tetragonal GaIn2Y3N6 (space group P4mm, #99) was studied in PET-OMAD-S (machine-learned potential), where its heat of formation equals -0.86 eV atom⁻¹.
Within PET-OMAD-S+D3(BJ) (machine-learned potential), Mg2Cd2SeTe3 (space group Cm) (+1.6% uniaxial strain along [001]) is found to have a strain energy Es of 0.791 meV per atom and a uniaxial tensile stress (negative in compression) of 0.523 GPa.
trigonal Re2Sn2SeTe7 (space group P3m1, #156) was studied in rVV10, where its electronic DOS in a window of about ±0.4 eV centered on the Fermi energy equals 0.692 states/eV per atom and its spin polarization near the Fermi level equals 2.77 %.
monoclinic In8Te2Se3S3 (space group Pm, #6) (+1.5% biaxial strain parallel to (001)) was studied in PBE+D3(BJ), where its average volume per atom equals 30.0 Å^3/atom.
Within PET-MAD-S 1.6 (machine-learned potential), tetragonal Ga2S2Te (space group I4/mmm, #139) is found to have an elastic constant C11 of -14.43 GPa, an elastic constant C12 of 167.2 GPa, an elastic constant C13 of 65.16 GPa, an elastic constant C33 of 94.26 GPa and an elastic constant C44 of -2.33 GPa.
Within PBEsol+D3(BJ), Ag2S (space group Fm-3m) is found to have an average volume per atom of 18.4 Å^3/atom. In the lab, Ag2S (P21/c) shows a volume of 18.95 Å³/atom (diffraction).
Au3Ge (space group Fm-3m) was studied in r²SCAN, where its average volume per atom equals 17.9 Å^3/atom.
PbSiCSn (space group P3m1) was studied in GGA-PBE, where its electronic DOS in a window of about ±0.4 eV centered on the Fermi energy equals 0.357 states/eV per atom.
Within HSE06@PBE, NaRb3H4 (space group Pmmm) (Pmm2 order) is found to have a computed band-gap energy of 3.32 eV.
Within rev-vdW-DF2, trigonal AlAuY2Te5 (space group P3m1, #156) (+0.8% biaxial strain parallel to (10-10)) is found to have a c of 17.23 Å, a density of 6.398 g/cm3, an average nearest-neighbor distance of 2.895 Å, a minimum first-shell coordination distance d_min of Y of 2.948 Å, a largest Y–ligand distance in the first coordination shell of 3.234 Å and a lattice strain Δd/d0 of the (10-10) planes of -0.592 %.
trigonal MgSiNSb (space group P3m1, #156) (-2% strain applied along the [0001] axis) was studied in HSE, where its computed band-gap energy equals 0.98 eV.
Within MACE-MPA-0 (machine-learned potential), trigonal Ge2PbC3 (space group P3m1, #156) (-2.25% strain applied along the [0001] axis) (remark: doubtful: it relaxed to a cell whose proportions differ from the given one's by over 8%) is found to have a strain energy Es of 2.719 meV per atom and a uniaxial tensile stress (negative in compression) of -2.728 GPa.
Within GGA-PBEsol, trigonal AlGa2As3 (space group P3m1, #156) is found to have a min. optical phonon freq. at Γ (imag. as negative) of 54.83 cm-1.
ScAl5N6 (space group R32) was studied in LAK (remark: doubtful: it includes the strain energy of another functional's geometry), where its heat of formation equals -1.51 eV atom⁻¹.
Within AM05, LaGaIn2O6 (space group R3) is found to have a computed lowest direct bandgap of 2.048 eV.
monoclinic TaNS (space group C2/m, #12) was studied in HSE06@PBE, where its computed lowest direct bandgap equals 2.638 eV.
Within MACE-MPA-0 (machine-learned potential), orthorhombic NbW2TiO8 (space group Pmmm, #47) (+2% strain applied along the [010] axis) (remark: doubtful: it relaxed to a cell whose proportions differ from the given one's by over 8%) is found to have a strain energy Es of 3.771 meV per atom and a uniaxial tensile stress (negative in compression) of 5.062 GPa.
trigonal MoW2TaN4 (space group P-3m1, #164) was studied in rSCAN (remark: doubtful: it includes the strain energy of another functional's geometry), where its heat of formation equals -0.57 eV atom⁻¹.
Within SevenNet-0 (machine-learned potential), hexagonal CoMnZr12Te4 (space group P-62m, #189) is found to have an elastic constant C44 of 34.85 GPa.
Within GGA-PBE, MoSn3S8 (space group R-3m) (remark: not the ground state) is found to have a min. optical phonon freq. at Γ (imag. as negative) of -44.13 cm-1.
Within GLLB-SC, tetragonal Y2GeMoS8 (space group I-4m2, #119) ((001)-plane biaxial strain: -3%, cell clamped out of plane) is found to have a computed lowest direct bandgap of 1.696 eV.
Within PW91, YSc6GaN8 (space group C2/m) is found to have a computed lowest direct bandgap of 0.344 eV.
CuS2 (space group Pnnm) (+1.5% uniaxial strain along [100], other dimensions held) was studied in GGA-PBE, where its average nearest-neighbor distance equals 2.180 Å, its minimum first-shell coordination distance d_min of S equals 2.038 Å and its largest S–ligand distance in the first coordination shell equals 2.038 Å.
A sheet of GaTe was studied in r²SCAN, where its electron affinity equals 3.70 eV.